First-principles data

PBE+D3(BJ) predicts that chalcopyrite ZnSnAs2 has an atomic volume of 25.6 A^3/atom. When it is measured, the volume is 25.04 Å³/atom (diffraction).
PBE gives rutile-type ZrO2 (+3.6% equibiaxial strain in (001)) a calculated Eg^dir of 3.513 eV. Experimentally, unstrained ZrO2 (monoclinic, P21/c) has a smallest direct gap of 5.3 eV (electron energy loss spectroscopy).